Simulation summary

tetragonal Cu2ZnZrS4 (space group I-42m), uniaxial strain ε = -0.75% along [001] by PET-OMat-S (machine-learned potential) → V/N 20 Å³ per atom
trigonal MnVAsSb (space group P3m1), under 6 GPa pressure by PBEsol → unit-cell edge length a 3.534 Å, c lattice constant 5.955 Å, D_calc 7.802 g/cm^3, average nearest-neighbour interatomic distance 2.470 Å, shortest bond length from Sb to its first coordination sphere 2.570 Å, maximum first-shell Sb–neighbour separation r_max 2.648 Å
orthorhombic HfNbSi2 (space group Pmmn) by PBE → D_calc 8.068 g/cm^3, average nearest-neighbour interatomic distance 2.637 Å, unit-cell edge length a 3.687 Å, lattice constant b 7.547 Å, c lattice constant 4.845 Å, mean bond length between the Nb site and its 10 nearest neighbours 2.819 Å
Ti2CuZnSi4 (space group P-4m2) by PET-OMAD-S (machine-learned potential) → lowest ω_opt(Γ) (< 0 if imaginary) 133.8 cm-1
hexagonal titanium monosulfide (TiS) (space group P-6m2), uniaxial strain ε = +2% along [0001] by GFN1-xTB (tight binding) → D(E) averaged from about 0.2 eV below to about 0.2 eV above EF 1.936 states/eV per atom, average electron speed at the Fermi level 0.640 10⁵ m/s, E_strained − E_unstrained 1.914 meV/atom, stress along the uniaxial loading direction (positive for tension) 2.554 GPa
MnFePtNi (space group Pmm2), -1% biaxial strain in the (001) plane by PBE → V/N 13 Å³ per atom
monoclinic HfZrSiTa (space group Pm) by r²SCAN → mean bond length between the Ta site and its 9 nearest neighbours 3.044 Å
orthorhombic ordered Ta0.5Nb0.5O2 (space group Cmmm), under 20 GPa pressure by PBEsol → D(E) averaged from about 0.2 eV below to about 0.2 eV above EF 0.422 states/eV per atom
trigonal Cu2GaAlO4 (space group P-3m1) by PBEsol → electron effective mass m* 0.54 m_0
willemite-II silicon nitride, uniaxial strain ε = +3% along [001] by PBEsol (remark: doubtful) → reciprocal of the direction-averaged inverse hole effective mass 1.337 m_0
trigonal ZnMg2N2 (space group P-3m1) by PET-OMat-S (machine-learned potential) (remark: without LO-TO splitting) → top zone-centre optical mode 516 cm-1
BiSbSe2Te, sheet, +2.25% biaxial strain in its plane by LDA → lowest ω_opt(Γ) (< 0 if imaginary) 47.81 cm-1
zinc-blende FeO (space group F-43m) by HSE06 (remark: not the ground state) → maximum site-projected spin moment 3.798 μB; vs observed: FeO (Fm-3m): ordered moment = 4.03 μB (for Fe, for the composition Fe₀.₉₉O, at 8 K, by neutron diffraction, on a powder)
monoclinic MoMnN (space group P2/c) by r²SCAN → D(E) averaged from about 0.4 eV below to about 0.4 eV above EF 0.598 states/eV per atom, near-EF spin polarization 3.46 %, maximum site-projected spin moment 3.000 μB
monoclinic TaNb2CN2 (space group C2) by PET-OMat-S (machine-learned potential) → lowest ω_opt(Γ) (< 0 if imaginary) 219.3 cm-1
trigonal NbSi5C6 (space group P3m1), with the lattice vectors of GeSi5C6 by r²SCAN+rVV10 → D(E) averaged from about 0.4 eV below to about 0.4 eV above EF 0.174 states/eV per atom